r2SCAN gives Ga3AlAs2Sb2 [R3m] an arithmetic mean of the Voigt and Reuss shear moduli of 37.11 GPa, a VRH Young's modulus of 92.43 GPa, an elastic tensor component C11 of 113.3 GPa, an elastic tensor component C12 of 36.12 GPa, an elastic tensor component C13 of 29.55 GPa and an elastic tensor component C33 of 127.5 GPa.
MACE-MPA-0 (machine-learned potential) predicts that TaCa2CsO5 [Immm] has an arithmetic mean of the Voigt and Reuss shear moduli of 55.11 GPa, a VRH Young's modulus of 140.9 GPa, a Poisson's ratio νH in the Hill approximation of 0.279, a vL (polycrystal) of 5.639 km/s, an aggregate shear-wave velocity VS of 3.123 km/s and a Debye temperature derived from elastic moduli of 415.6 K.
HSE06+D3(BJ) gives BiSbAs2 [R3m] a calculated band gap of 0.00 eV.
AM05 predicts that fcc Pd has a calculated band gap of 0.00 eV. Experiment gives it a band gap of 0 eV (a metal, no gap).
r2SCAN predicts that Au2RbCs3P2 [Pm] (remark: doubtful) has a static k value of 14.2.
r2SCAN predicts that MnP-type PdSi [Pnma] (-2.4% uniaxial strain along [001]) has a density of electronic states g(E) within roughly 0.2 eV on either side of the Fermi level of 0.259 states/eV per atom, a strain energy Es of 3.403 meV/atom and a uniaxial normal stress (compression negative) of -3.045 GPa.
PET-OMat-S (machine-learned potential) predicts that SrHSI [P63mc] has an elastic tensor component C44 of 11.01 GPa, a Poisson's ratio νH in the Hill approximation of 0.352, a vL (polycrystal) of 2.852 km/s, an aggregate shear-wave velocity VS of 1.363 km/s and a Debye temperature derived from elastic moduli of 145.6 K.
PBEsol predicts that Zn4CdS5 [R3m] has a bulk modulus K of 74 GPa.
r2SCAN predicts that Ti2Si [I4/mcm] has a unit cell dimension a of 6.134 Å, a lattice parameter c of 4.919 Å, a density of 4.444 g/cm3, an average distance from each atom to its closest neighbor of 2.573 Å and a Ti–neighbour distance averaged over the 15 closest atoms of 2.978 Å.
MACE-MPA-0 (machine-learned potential) predicts that K2AgOBr [P4/mmm] has an elastic tensor component C44 of 10.64 GPa, a Poisson's ratio νH in the Hill approximation of 0.253, a vL (polycrystal) of 3.521 km/s, an aggregate shear-wave velocity VS of 2.026 km/s and a Debye temperature derived from elastic moduli of 224.3 K.
PBEsol predicts that α-Bi ((11-20) biaxial strain, ε = +0.8%) has an atomic volume of 34.8 A^3/atom. Experiment gives unstrained Bi (R-3m) a volume of 35.38 Å³/atom (diffraction).
HSE06 gives Au2Ga2Se3Te [C2] (remark: without LO-TO splitting) an ω_max(Γ) of 239 cm^-1.